Simulation summary

| Formula | Space group | System | measured | Method | Remark | Result |
|---|---|---|---|---|---|---|
| PdSi | Pm-3m | at 1.5 GPa | - | r²SCAN | without LO-TO splitting | highest zone-center phonon frequency 150 cm⁻¹ |
| InZnBiS4 | No. 82 | 0.5 GPa | - | PBE | - | hole mass (harmonic mean over directions) 1.022 m_e |
| HgBrI | No. 115 | - | HgBrI (alloy, Cmc21): band gap = 2.7 eV (approximate absorption edge from UV-vis diffuse reflectance) | GW (G0W0 from PBE) | - | calculated band gap 1.7 eV |
| CrReS6 | No. 83 | 5 GPa | - | PBEsol | - | density of states within about 0.2 eV of the Fermi level 0.430 states/eV per atom |